## LiCuO (space group Cmme, No. 67)
LDA results
remark: doubtful: it includes the strain energy of another functional's geometry
E_f: -1.2 eV/atom
measured: LiCuO (I4/mmm): formation enthalpy = -1.351 eV/atom (powder, 298 K, HCl solution calorimetry at room temperature)

## Na2LiSc3S6 (space group P2/m, No. 10)
PBE results
remark: doubtful: the gap is so narrow that the bands may be crossed or inverted
computed smallest valence-to-conduction band gap at the same k-point: 0.101 eV

## SnSiGe2O8 (space group P-1, No. 2)
r2SCAN results
a-axis length: 4.462 Å
length of lattice vector b: 5.293 Å
c-axis length: 5.294 Å
theoretical density: 6.061 g/cm3
average distance from each atom to its closest neighbor: 1.841 Å

## ZrTi7N4 (space group Amm2, No. 38), under uniaxial strain of -3% in the [001] direction
PBEsol results
density of electronic states g(E) within roughly 0.4 eV on either side of the Fermi level: 0.533 states/eV per atom

## TiCoCuAl (space group P4mm, No. 99), +0.8% (001) biaxial strain
PET-OMat-S (machine-learned potential) results
energy difference ΔE with respect to the unstrained lattice: 0.620 meV per atom
average in-plane normal stress (+ tensile, − compressive): 0.912 GPa

## MnFePtNi (space group Pmm2, No. 25), -1.5% (001) biaxial strain
r2SCAN results
average volume per atom: 13 Å³/atom

## InScO3 (space group R32, No. 155), strained +2.25% in shear between [1-100] and [0001]
HSEsol results
computed bandgap energy: 4.4 eV

## GeBi2SeTe3 (space group Imm2)
PET-OMat-S (machine-learned potential) results
average volume per atom: 35 Å³/atom

## 2H-AlN
r²SCAN+D4 results
lowest zone-center optical phonon frequency (negative if imaginary): 249.6 cm⁻¹
direction-averaged optical dielectric constant: 4.188
measured: electronic permittivity = 4.6

## Be2Zn3S4Se (space group R3m, No. 160)
PET-MAD-S 1.6+D3(BJ) (machine-learned potential) results
Hill-averaged shear modulus G_H: 41.14 GPa
VRH Young's modulus: 105.4 GPa
C11: 133.9 GPa
C12: 56.15 GPa
C13: 43.49 GPa
C33: 171.7 GPa

## TiMoSe4 (space group P-6m2, No. 187), strained +1.5% in shear between [0001] and [11-20]
PBE+D3(BJ) results
remark: doubtful
density of electronic states g(E) within roughly 0.2 eV on either side of the Fermi level: 0.230 states/eV per atom

## Ga2TeSe, free-standing 2D crystal
LDA results
remark: doubtful
electron affinity (EA): 4.3 eV

## NaLiNb2O6 (space group R3), +1.5% biaxial strain in the (0001) plane, other dimensions held
PW91 results
computed smallest valence-to-conduction band gap at the same k-point: 3.117 eV

## CrSBr (space group Pmmn, No. 59)
r2SCAN results
hole effective mass m_h* harmonically averaged over directions: 1.057 mₑ
maximum local spin moment: 2.822 μB
measured: ordered moment = 3.09 μB (for Cr, at 1.8 K, by neutron diffraction, on a powder)

## MgZnO2 (space group R3m)
rigid-ion Morse (force field) results
average volume per atom: 12 Å³/atom

## La2AuZn (space group P4/mmm)
PBE results
average volume per atom: 27 Å³/atom

## Ag2TaNbO6 (space group C2, No. 5)
r2SCAN results
CBM effective mass: 0.82 mₑ

## NaNO3 (space group R32, No. 155), strained +4.5% in shear between [1-100] and [0001]
GW (G0W0@PBE) results
computed bandgap energy: 7.2 eV

## Zr4Ti2NbN7 (space group R-3m, No. 166), -0.5% (0001) biaxial strain
PBE results
average volume per atom: 11 Å³/atom

## Ag5Pb2O6 (space group P-31m), +2.25% shear strain between [0001] and [11-20]
r2SCAN results
average distance from each atom to its closest neighbor: 2.169 Å
min. O–1NN distance: 2.119 Å
longest O–X distance (X = first-shell neighbor): 2.315 Å

## PdAuSn8 (space group C222, No. 21)
r2SCAN results
average volume per atom: 25 Å³/atom

## Ni2Cu5 (space group C2/m, No. 12), -1% (001) biaxial strain
PBE results
longest Ni–X distance (X = first-shell neighbor): 2.571 Å
out-of-plane strain ε_⊥ for the (001) orientation: 1.093 %

## wurtzite CdS, -0.8% (0001) biaxial strain
PBE results
remark: doubtful
static ε_r: 10
measured: unstrained CdS (P63mc): static permittivity = 8.9 (300 K)

## Mg2GeSiO6 (space group Cc), +3% shear strain between [100] and [010]
RPBE results
hole effective mass m_h* harmonically averaged over directions: 3.810 mₑ

## ZrTi3N4 (space group R-3m, No. 166), +1.5% (0001) biaxial strain
PET-OMat-S (machine-learned potential) results
energy difference ΔE with respect to the unstrained lattice: 6.038 meV per atom
average in-plane normal stress (+ tensile, − compressive): 6.284 GPa

## VSSe, free-standing 2D crystal, at the lattice parameters of MoSSe
MS2 results
electron affinity (EA): 5.5 eV

## LiRuGa2 (space group Fm-3m, No. 225)
r2SCAN results
remark: doubtful: it includes the strain energy of another functional's geometry
E_f: -0.4 eV/atom

## PdCoGeSi (space group Pm, No. 6)
RPBE results
density of electronic states g(E) within roughly 0.2 eV on either side of the Fermi level: 0.318 states/eV per atom

## SnSi2C3 (space group P3m1, No. 156)
PBE results
average volume per atom: 13 Å³/atom

## InGaP2 (space group P3m1, No. 156), -1.5% (0001) biaxial strain
PBEsol results
lowest zone-center optical phonon frequency (negative if imaginary): 43.82 cm⁻¹

## Zn4SnSiO8 (space group I-4, No. 82)
PBEsol results
remark: doubtful
hole effective mass m_h* harmonically averaged over directions: 3.382 mₑ

## PbHf3Se8 (space group Cmmm, No. 65)
PBEsol results
computed bandgap energy: 0.0 eV